Simulation summary

Formula & Method & Remark & Highest phonon wavenumber at q = 0 (without LO–TO splitting) [cm^-1] & experiment \\
\hline
wurtzite cadmium telluride & GGA-PBEsol & without LO-TO splitting & 145 & CdTe (F-43m): highest zone-centre phonon = 141 cm⁻¹ (Raman scattering) \\